Computed values

We ran GGA-PBE on scheelite-type yttrium chromate(V) (biaxially strained by +2% in the (001) plane, cell otherwise fixed) and found that its electronic density of states near the Fermi level (within about 0.4 eV) is 0.341 states/eV per atom, its spin polarization near the Fermi level is 96.98 %, its maximum local spin moment is 0.769 μB, its total energy per atom referenced to zero strain is 9.743 meV/atom and its mean in-plane stress (negative in compression) is 6.438 GPa. We ran DFT-LDA on SnGeSeTe (Pmm2) (+1.5% biaxial strain in the (001) plane, other dimensions held) and found that its theoretical bandgap is 0.0 eV. When ordered Sc0.5Al0.5N (No. 8) is calculated with r²SCAN (remark: doubtful: it includes the strain energy of another functional's geometry), the ΔE relative to the P3m1 configuration is -25.86 meV/atom. When BaNi2Nb2O9 (Cmc21) is calculated with PBE+U, the cell parameter a is 24.14 angstrom, the unit-cell parameter b is 5.639 angstrom and the c-axis lattice parameter is 5.596 angstrom. When TlSe (I4/mcm) is calculated with DFT-LDA (remark: doubtful), the second-order elastic constant C44 is 13.38 GPa, the ν_VRH is 0.310, the longitudinal wave velocity of the polycrystalline aggregate is 2.487 km s⁻¹, the shear sound speed (polycrystalline) is 1.306 km s⁻¹ and the Debye temperature from elastic wave velocities is 146.1 K. Experimentally, TlSe (I4/mcm) has a Debye temperature of 180 K (tetragonal). We ran r²SCAN on Ga2InP3 (No. 119) (-2.4% strain applied along the [100] axis) (remark: without LO-TO splitting) and found that its highest-frequency Γ mode without LO–TO splitting is 371 cm⁻¹. We ran mBJ on MgCd2Zn3Se6 (P31m) (+1.2% uniaxial strain along [1-100]) and found that its theoretical bandgap is 2.6 eV. We ran AM05 on Sn2LaBaO6 (No. 155) and found that its electronic density of states near the Fermi level (within about 0.2 eV) is 0.107 states/eV per atom. When Ge2SbAsTe5 (No. 156) (ε_biax = +0.75% in the (0001) plane) is calculated with HSE06@PBE (remark: doubtful: the step to a band edge, which was taken from another method's bands, may not hold here), the theoretical bandgap is 0.4 eV. We ran r²SCAN on Al2Y5LaO12 (No. 8) ([001]–[010] shear strain: +1.12%) (remark: doubtful) and found that its direction-averaged hole mass mh (harmonic mean) is 1.979 m_0. We ran PW91 on nickel selenide (NiSe) (No. 225) (ε_biax = +1.5% in the (001) plane) and found that its electronic density of states near the Fermi level (within about 0.2 eV) is 0.785 states/eV per atom, its mean Fermi speed is 6.667 10⁵ m/s and its mean in-plane stress (negative in compression) is 3.317 GPa. When AuLiTe (No. 70) is calculated with MACE-MPA-0 (machine-learned potential) (remark: without LO-TO splitting), the highest-frequency Γ mode without LO–TO splitting is 291 cm⁻¹. When Bi7AsS4 (No. 156) is calculated with PBE+D3(BJ), the electronic density of states near the Fermi level (within about 0.4 eV) is 0.346 states/eV per atom. We ran r²SCAN on a 2D form of MnPO3 (remark: not the ground state) and found that its theoretical bandgap is 2.4 eV. We ran PBE+D4 on 3C-gallium phosphide and found that its theoretical bandgap is 1.6 eV. When it is measured, the band gap is 2.26 eV (cubic, 300 K). When orthorhombic BTO (ε_biax = +1.2% in the (100) plane) is calculated with revPBE, the cell volume per atom is 14 Å^3/atom. Experiment gives unstrained BaTiO3 (Amm2) a volume of 12.87 Å³/atom (diffraction).